At the vdW-DF-cx level, Na_Ca in tetragonal Ca2 F2 Te1 (I4/mmm) (1 in 10) shows a computed widest gap near the Fermi level of 1.649 eV and a computed gap between filled and empty levels of 0.000 eV. According to DD-RSH-CAM, rhombohedral Mn1 O6 Sn1 Y2 (R3) has a computed widest gap near the Fermi level of 4.760 eV, a computed gap between filled and empty levels of 4.760 eV and a largest spin moment on one atom of 4.476 μB. According to MS-B86bl, Sb_Bi (site 1 of 2) in orthorhombic Bi2 Ca2 O7 (Imma) (1 in 8) has a computed widest gap near the Fermi level of 0.866 eV and a computed gap between filled and empty levels of 0.866 eV. At the r²SCANh level, MgZnO2 (Pmc21) shows a computed widest gap near the Fermi level of 3.046 eV and a computed gap between filled and empty levels of 3.046 eV. Experiment gives MgZnO2 (alloy, P63mc) a band gap of 4.5 eV (film). At the rVV10 level, Mo_Nb in triclinic Cl2 Nb1 Se2 (P-1) (1 in 6) shows a computed widest gap near the Fermi level of 0.803 eV and a computed gap between filled and empty levels of 0.803 eV. At the SCAN level, MgTe (Imm2) (under +0.5% of biaxial strain in the (110) plane) shows a computed widest gap near the Fermi level of 2.995 eV and a computed gap between filled and empty levels of 2.995 eV. In the lab, unstrained MgTe (phase not stated) shows a band gap of 3.5 eV (approximate). At the TASK level, Pb_V in orthorhombic Ca3 N3 V1 (Cmcm) (1 in 4) shows a computed widest gap near the Fermi level of 0.857 eV and a computed gap between filled and empty levels of 0.857 eV. At the r²SCAN level, a neutral F vacancy (site 1 of 3) in Mg2AgF5 (Cmcm) (48-atom cell) shows a computed widest gap near the Fermi level of 1.275 eV and a computed gap between filled and empty levels of 0.630 eV. At the LDA level, V_O× (site 4 of 4) in monoclinic Ge1 O4 Si1 (Pc) (24-atom cell) shows a computed widest gap near the Fermi level of 4.164 eV and a computed gap between filled and empty levels of 4.164 eV. At the HISS level, rutile (titanium dioxide) shows a computed widest gap near the Fermi level of 4.195 eV and a computed gap between filled and empty levels of 4.195 eV. Measurements on TiO2 (P42/mnm) find a band gap of 3.0 eV (rutile, direct). At the DSH level, triclinic Ac2 Mn1 O2 Se2 (P-1) shows a computed widest gap near the Fermi level of 3.524 eV, a computed gap between filled and empty levels of 3.524 eV and a largest spin moment on one atom of 4.375 μB. According to HISS, Pt substituting for In in wolframite InTaO4 (P2/c) (25% Pt) has a computed widest gap near the Fermi level of 2.379 eV, a computed gap between filled and empty levels of 2.379 eV, a net spin moment of the cell of 1 μB and a largest spin moment on one atom of 0.634 μB.